LDA gives tetragonal Ru2LaSi2 (I4/mmm, no. 139) a volume of 17.1 Å³/atom. PET-OMAD-S (machine-learned potential) gives cubic Ti3Hf (Pm-3m, no. 221) a highest zone-centre vibration of the computed cell of 187.0 cm⁻¹ and an energy of mixing from Hf and Ti in the Fm-3m structure of 18.22 meV/atom. rigid-ion Morse (force field) gives MgZn2O3 (I4/mmm) (-1.5% uniaxial strain along [001]) a volume of 9.1 Å³/atom. PBEsol on HSE06 bands+SOC predicts that GaBPSb (P3m1) (+1.5% biaxial strain in the (0001) plane) has a hole mobility at 300 K (mean over directions) of 1657 cm²/(V s), a hole mobility at 300 K (in the strained plane, on average) of 2139 cm²/(V s) and a hole mobility at 300 K (normal to the strained plane) of 693.6 cm²/(V s). PBEsol predicts that tetragonal Al2GaN3 (I4/mmm, no. 139) (+2% uniaxial strain along [100]) (remark: doubtful) has an electron effective mass of 0.35 m_e. RPBE predicts that orthorhombic GeSi3 (Fmm2, no. 42) (+1% uniaxial strain along [100]) has an energy relative to the unstrained cell of 1.013 meV/atom and a uniaxial stress, positive in tension of 1.442 GPa. HSE06@PBE predicts that YAlN2 (P3m1) (+1% biaxial strain in the (0001) plane) has a computed smallest direct gap of 3.396 eV. PBEsol gives wurtzite GaP (P63mc) (remark: without LO-TO splitting) a highest zone-center phonon of 366 cm-1. Experimentally, GaP (zincblende, F-43m) has a highest zone-centre phonon of 365 cm⁻¹ (quoted experimental phonon frequency). MS2 gives A15 Ta3Sb a formation energy of -0.19 eV/atom. PBEsol gives zincite (zinc(II) oxide) (at 4 GPa) an elastic constant C33 of 229.3 GPa, an elastic constant C44 of 32.32 GPa, a Poisson's ratio (Hill average) of 0.398, a longitudinal speed of sound in a polycrystal of 6.016 km/s, a transverse speed of sound in a polycrystal of 2.476 km/s and an elastic Debye temperature of 369.6 K. Experimentally, ZnO (P63mc) at ambient pressure has a C33 of 211 GPa, a C44 of 42.47 GPa, a transverse speed of sound of 2.84 km/s (293 K) and a Debye temperature of 440 K (calorimetric, adiabatic calorimetry below 20 K). Experimentally, ZnO (hexagonal, point group 6mm, P63mc) at ambient pressure has a longitudinal speed of sound of 6400 m/s (single crystal, extensional mode). Experimentally, ZnO (zincite, P63mc) at ambient pressure has a Poisson's ratio of 0.357 (polycrystal, 298 K, 99% dense, ultrasonic interferometry). r2SCAN gives Ag (Fm-3m) a volume of 17.3 Å³/atom. Experimentally, Ag (Fm-3m) has a volume of 17.06 Å³/atom (diffraction). HSE06@PBE predicts that sphalerite (zinc(II) sulfide) (+6.75% shear strain between [001] and [110]) has a computed smallest direct gap of 3.150 eV. Measurements on unstrained ZnS (F-43m) find a band gap of 3.7 eV (295 K, optical transmission).